Simulation summary

ordered LiTa0.5Nb0.5O3 in Amm2, at 10 GPa; DFT (PBEsol); computed bandgap: 3.31 eV
ordered Al0.75Ga0.25P0.5As0.5 in Fmm2; HSE06@PBE; computed bandgap: 1.93 eV
ordered In0.5Al0.25Ga0.25As0.25Sb0.75 in Amm2, +1.8% shear strain between [001] and [010]; HSEsol (remark: doubtful: the step to a band edge, which was taken from another method's bands, may not hold here); computed bandgap: 0.00 eV
ordered Ge0.4Si0.6 in R3m, +2% biaxial strain in the (0001) plane; DFT (PBEsol); computed bandgap: 0.28 eV
ordered Zr0.5Ti0.5CoBi in P-4m2; DFT-LDA; computed bandgap: 0.96 eV
KO4Cl in I4_1/a; DFT (PBE); computed bandgap: 5.33 eV; vs experiment: KO4Cl (Pnma): band gap = 6.0 eV (approximate value)
GeVCSn in P3m1; DFT-LDA; computed bandgap: 0.00 eV
cubic perovskite PbSnO3 in Pm-3m, on the lattice of CaSnO3; GW (G₀W₀@PBE); computed bandgap: 3.24 eV; vs experiment: unstrained PbSnO3 (Fd-3m): band gap = 2.8 eV (powder, UV-vis diffuse reflectance)
ordered HgS0.5Se0.5 in P-4m2, +1% uniaxial strain along [001]; HSE06 hybrid DFT; computed bandgap: 0.00 eV
ordered YIn0.5Ga0.5O3 in P-6m2, at 8 GPa; DFT (PBE); computed bandgap: 2.64 eV
Sb2Te3 (antimony telluride) in R-3m, -3% biaxial strain in the (0001) plane; LDA (VWN); computed bandgap: 0.00 eV; vs experiment: unstrained Sb2Te3 (rhombohedral, R-3m): band gap = 0.3 eV
alpha-GeTe in R3m, +1.6% biaxial strain in the (0001) plane, other dimensions held; HSE06@PBE; computed bandgap: 0.82 eV; vs experiment: unstrained GeTe (distorted rock salt, R3m): band gap = 0.6 eV
SnS2 (tin disulfide) in Fd-3m; DFT (PBEsol); computed bandgap: 1.06 eV; vs experiment: SnS2 (P-3m1): band gap = 2.28 eV (single crystal, p-type, halogen-free vapor transport, 5% excess sulfur)
PbCdTe2O6 in Pm; DFT (PBE); computed bandgap: 1.70 eV
LaYS3 (lanthanum yttrium sulfide) in P3m1; DFT-LDA; computed bandgap: 1.99 eV; vs experiment: LaYS3 (P21/m): band gap = 2.0 eV (at an unstated temperature)
ordered Mg0.5Hg0.5Se in R3m; DFT-LDA (remark: doubtful: the gap is so narrow that the bands may be crossed or inverted); computed bandgap: 0.05 eV
K3Sb2Cl9 in P321, +3% biaxial strain in the (0001) plane; optB88-vdW; computed bandgap: 2.55 eV
Pt2LaSi2 in I4/mmm; DFT (PBEsol); computed bandgap: 0.00 eV; vs experiment: Pt2LaSi2 (P4/nmm): band gap = 0 eV (a metal, no gap)
rhombohedral TaBiBa2O6, -1% uniaxial strain along [0001]; PBE0@PBE; computed bandgap: 4.32 eV; vs experiment: TaBiBa2O6 (R-3): band gap = 3.2 eV (film, 40 nm, optical absorption)
CrNb2Si6 in C222; DFT-LDA; computed bandgap: 0.00 eV
WCu in Cmmm, on the lattice of WAg; LAK; computed bandgap: 0.00 eV
LaScO3 (lanthanum scandate) in P3m1; PBE0; computed bandgap: 5.92 eV; vs experiment: LaScO3 (Pnma): band gap = 6.0 eV (onset of optical conductivity)
SbOCl3 in P4_2/mnm, at 1.5 GPa; r2SCAN+D3(BJ); computed bandgap: 1.94 eV
ordered BaZr0.5Ti0.5O3 in Fm-3m, at 7.5 GPa; HSE06 hybrid DFT; computed bandgap: 3.94 eV; vs experiment: BaZr0.5Ti0.5O3 (alloy, Pm-3m) at ambient pressure: band gap = 3.3 eV (diffuse reflectance)
NbTi7C4 in R3m, -1.2% biaxial strain in the (10-10) plane; WC; computed bandgap: 0.00 eV
MoS2, sheet, +0.8% uniaxial strain in its plane, at right angles to a shortest lattice vector; HSE06@PBE; computed bandgap: 2.35 eV
PbGeSiN4 in I212121; HSE06@PBE; computed bandgap: 1.72 eV
wurtzite zinc selenide in P6_3mc; HSE06@PBE; computed bandgap: 2.34 eV; vs experiment: band gap = 2.8 eV (wurtzite, 0 K, direct)
Th2SbN2 in I4/mmm, at 2 GPa; DFT (PBEsol); computed bandgap: 0.00 eV
GaScYN3 in Imm2; revPBE; computed bandgap: 1.00 eV
PbLa2S4 in I-42d, -0.8% biaxial strain in the (110) plane; PBE0@PBE; computed bandgap: 4.00 eV
Ni4Pt2Fe in R-3m, -0.8% biaxial strain in the (0001) plane; DFT (PBE); computed bandgap: 0.00 eV